Simulation summary

Compound	Symmetry	System	Functional	Average volume per atom [Å^3/atom]	experimental value
cubic PdSn2	#225	-	M06-SX	23	PdSn2 (I41/acd): volume 21.37 Å³/atom (diffraction)
delafossite AgGaO2	#166	[1-100] axis strained uniaxially by -1.5%	PBEsol	12	unstrained AgGaO2 (Pna21): volume 13.59 Å³/atom (293 K, diffraction)